We ran r2SCAN meta-GGA on PdNaTeO6 (P-31c) and found that its average volume per atom is 12.9 Å³ per atom.

We ran r2SCAN meta-GGA on titanium nitride (TiN) (P6_3/mmc) and found that its average volume per atom is 11.1 Å³ per atom. Experimentally, TiN (Fm-3m) has a volume of 9.51 Å³/atom (diffraction).